Crystal; Symmetry; System; expt.; Method; Remark; Result
TbPtAs; F-43m; -; -; PET-OMat-S (machine-learned potential); -; formation enthalpy -1.13 eV/atom
Ir2CoPdSi2; P3m1, trigonal; -3% (0001) biaxial strain; -; SOGGA; -; V/N 12.6 Å^3/atom
CdI2-type silicon(IV) sulfide; -; -; -; rev-vdW-DF2; -; structural energy difference relative to the C2/m form -124.7 meV per atom
Ta2Al3Ti2; R-3m, rhombohedral; -; -; PET-OMat-S (machine-learned potential); without LO-TO splitting; highest-frequency Γ mode without LO–TO splitting 313 1/cm
HfRh6Sn; P4/mmm, tetragonal; -; -; PET-OMat-S (machine-learned potential); without LO-TO splitting; highest-frequency Γ mode without LO–TO splitting 204 1/cm
corundum-type gallium sesquioxide; -; -; smallest direct gap = 5.3 eV (α (corundum)); WC; -; calculated minimum vertical band gap 2.943 eV
Lu2CCl2; R-3m, rhombohedral; +1% uniaxial deformation along [1-100]; -; r²SCAN+D3(BJ); doubtful; electron effective mass 0.50 mₑ
Pd6AgAl2; Fmmm, orthorhombic; -; -; LDA; -; average DOS within approximately ±0.2 eV of the Fermi level 0.359 states/eV per atom
WMo2CrC4; Pmm2; Pmm2 order with 67% unlike pairs; -; r²SCAN; -; V/N 9.9 Å^3/atom
CuAs2O6; P-1, triclinic; using the CuV2O6 cell parameters; -; GGA-PBEsol; -; net spin moment 0.11 μB/atom
C2H6N10O2; P-1; at 4.5 GPa; -; HSE06+D3; -; "maximum first-shell bond length around carbon 1.421 Å; ΔV/V -14.45 %"
B6As5Sb; Pm, monoclinic; -1% (100) biaxial strain; -; HSE; -; V/N 14.0 Å^3/atom
HfSnPtSe6; R3; at 2 GPa; -; HSE06+D3; -; V/N 23.3 Å^3/atom
Sr3Mg4Y; P4/mmm, tetragonal; -; -; WC; -; bulk elastic modulus 26 GPa
Hf2Ni4ZnGa; P-31m, trigonal; -; -; PET-OMat-S (machine-learned potential); -; V/N 14.4 Å^3/atom
Ta3AgAu2Zn6; Cmmm, orthorhombic; -; -; rMS-RPBEl; -; V/N 15.6 Å^3/atom
TaCo4Cu; F-43m, cubic; -; -; r²SCAN; doubtful: it includes the strain energy of another functional's geometry; formation enthalpy 0.00 eV/atom
TiV2Mo; Fm-3m, cubic; -; -; LDA; without LO-TO splitting; highest-frequency Γ mode without LO–TO splitting 262 1/cm
NbVRu4Zn2; P4/mmm; -0.5% uniaxial strain along [110]; -; PET-OMAD-S (machine-learned potential); -; "strain energy Es 0.338 meV per atom; uniaxial stress σ (positive in tension) -1.552 GPa"
TiPdSi; P4/nmm, tetragonal; -; -; GGA-PBEsol; -; V/N 14.7 Å^3/atom
cubic perovskite strontium nickelate; -; -; -; MN15-L; -; average DOS within approximately ±0.2 eV of the Fermi level 0.871 states/eV per atom
HgZn3S4; P3m1, trigonal; (0001) biaxial strain, ε∥ = +2%, ε⊥ = 0; -; GGA-PBEsol; -; softest optical mode frequency at q = 0 (negative if unstable) 31.85 1/cm
SiI3At; Pmn21, orthorhombic; under 4 GPa pressure; -; revTPSS; -; electron effective mass 0.50 mₑ
U3Os2NiAl3; P-62m, hexagonal; -; -; LDA; -; calculated band gap Eg 0.00 eV
Hf3Ru4Zn; R-3m, rhombohedral; +2% (0001) biaxial strain; -; r²SCAN; -; "average DOS within approximately ±0.2 eV of the Fermi level 0.444 states/eV per atom; strain energy Es 13.37 meV per atom; average of the two in-plane principal stresses (tension taken as positive) 6.604 GPa"
Pd3AuIn5Sn3; Cm; -; -; HSE03; -; average DOS within approximately ±0.4 eV of the Fermi level 0.313 states/eV per atom
TiMo2CrN4; P3m1, trigonal; -; -; HSE; -; calculated band gap Eg 0.00 eV
α-divanadium pentoxide; -; shear strain of +4.5% between the [001] and [010] directions; unstrained V2O5 (Pmmn): smallest direct gap = 2.3 eV (powder, diffuse reflectance); HSE; doubtful: it relaxed to a cell whose proportions differ from the given one's by over 8%; "calculated minimum vertical band gap 4.000 eV; strain energy Es 1.837 meV per atom; shear stress 0.954 GPa"
K2AcBiTe4; P2/m, monoclinic; -; -; HSE; doubtful; electron effective mass 0.25 mₑ
KLaZr2O6; Amm2, orthorhombic; -; -; BLYP; -; hole eff. mass (directional harmonic avg.) 1.443 mₑ
BaNi3; R-3m, rhombohedral; +3% (0001) biaxial strain; -; GGA-PBEsol; -; calculated band gap Eg 0.00 eV
In5Al3P4Sb4; R3m, rhombohedral; -0.8% (0001) biaxial strain; -; HSE; -; calculated band gap Eg 0.23 eV